DFT results

## Al4As3Sb [No. 160], +2.4% (10-10) biaxial strain
PBEsol results
volume: 25 Å³ per atom

## InN
PBE results
volume: 16 Å³ per atom
expt.: volume 15.39 Å³/atom (diffraction)

## hexagonal Ni2P, -1.2% strain applied along the [0001] axis
r2SCAN results
volume: 11 Å³ per atom
expt.: unstrained Ni2P (P-62m): volume 11.17 Å³/atom (diffraction)

## Hf3Ni2Si3 [No. 63], -1% (001) biaxial strain
MACE-MPA-0 (machine-learned potential) results
volume: 15 Å³ per atom
expt.: unstrained Hf3Ni2Si3 (Cmcm): volume 15.35 Å³/atom (diffraction)

## gamma-TiCu [No. 129]
PBEsol results
volume: 14 Å³ per atom
expt.: volume 14.22 Å³/atom (diffraction)

## KGaF4 [No. 119]
LDA results
volume: 15 Å³ per atom
expt.: KGaF4 (Pnma): volume 14.56 Å³/atom (diffraction)

## tetragonal Ruddlesden-Popper Sr3Hf2O7 [No. 139]
PBEsol results
volume: 14 Å³ per atom

## CsLaHf2O6 [No. 123]
PBE results
volume: 14 Å³ per atom

## GaAlAsBi [No. 160]
LDA results
volume: 26 Å³ per atom

## TlBiS2 [R-3m]
PBE results
volume: 28 Å³ per atom
expt.: volume 26.59 Å³/atom (295 K, diffraction)

## SC16 GaAs, 2 GPa
GFN1-xTB (tight binding) results
volume: 21 Å³ per atom
expt.: GaAs (F-43m) at ambient pressure: volume 22.59 Å³/atom (diffraction)

## FePt [Imm2]
MACE-MPA-0 (machine-learned potential) results
volume: 14 Å³ per atom
expt.: FePt (P4/mmm): volume 13.70 Å³/atom (diffraction)